Simulation summary

HoVO4 (I4_1/amd)
functional: PBE+U
a-axis length: 7.162 Å
lattice parameter c: 6.299 Å
measured: a = 7.123, c = 6.289 Å (zircon, powder XRD)

Heusler Cu2MnIn
functional: BEEF-vdW
formation energy: 0.04 eV/atom

Cr2GaC (P63/mmc)
functional: LAK
a-axis length: 2.997 Å
lattice parameter c: 12.769 Å
measured: a = 2.88, c = 12.61 Å (MAX phase)

Ba3InS4Cl (I4/mcm)
functional: PBE
mean atomic volume: 28.8 Å^3/atom
measured: volume 27.93 Å³/atom (296 K, diffraction)

NaCl-type BaO, r2SCAN+rVV10 optimized structure
functional: r2SCAN
remark: of the electrons alone, at long wavelengths
optical index n: 1.97
birefringence Δn: 0.000
measured: refractive index 1.98 (at 589 nm, made by fusion)

zinc-blende CuCl
functional: MS2
remark: without LO-TO splitting
highest-frequency Γ mode without LO–TO splitting: 148 cm⁻¹
measured: highest zone-centre phonon 166 cm⁻¹ (4.2 K, inelastic neutron scattering)

chalcopyrite CdGeP2 (I-42d)
functional: r2SCAN
a-axis length: 5.757 Å
lattice parameter c: 10.835 Å
measured: a = 5.741, c = 10.775 Å (chalcopyrite, 298 K)

Ca4PrO(BO3)3 (Cm)
functional: revPBE
formation energy: -2.82 eV/atom